DFT results

r2SCAN+rVV10 gives D019 InNi3 (-1.6% strain applied along the [1-100] axis) a magnetic moment of 0.2 μB/atom.
TASK predicts that AgBCo2O4 [I-42m] (remark: not the ground state) has a magnetic moment of 0.8 μB/atom.
GGA-PBEsol gives C38-type manganese aluminum germanide (+2% strain applied along the [001] axis) a magnetic moment of 0.6 μB/atom. Experimentally, unstrained MnAlGe (Cu2Sb type, P4/nmm) has a saturation moment per atom of 0.567 μB.
r²SCAN predicts that Ni8Sn [I4/mmm] (-1.5% biaxial strain in the (001) plane) has a magnetic moment of 0.4 μB/atom.
r²SCAN gives CrGa2 [P6/mmm] a magnetic moment of 1.1 μB/atom.
GGA-PBEsol predicts that MnPb [P213] has a magnetic moment of 1.5 μB/atom.
GGA-PBEsol predicts that hexagonal Gd2O2S [P-3m1] has a magnetic moment of 2.8 μB/atom.
GGA-PBEsol predicts that Fe3Ge [Pm-3m] has a magnetic moment of 1.6 μB/atom. Measurements on Fe3Ge (Pm-3m) find a saturation moment per atom of 1.65 μB (cubic L1_2 (ε1), 0 K).
BLYP predicts that FeRuTaZn [Imm2] has a magnetic moment of 0.2 μB/atom.
DFT-LDA predicts that L12 FePt3 [Pm-3m] (remark: not the ground state) has a magnetic moment of 1.0 μB/atom. As measured, Fe0.25Pt0.75 (alloy, Fm-3m) has a saturation moment per atom of 0.94 μB (4.2 K, magnetization).
HSE gives CrO2Sn [P63/mmc] a magnetic moment of 0.7 μB/atom.
GGA-PBEsol predicts that Br6Na2Ru [R-3] has a magnetic moment of 0.2 μB/atom.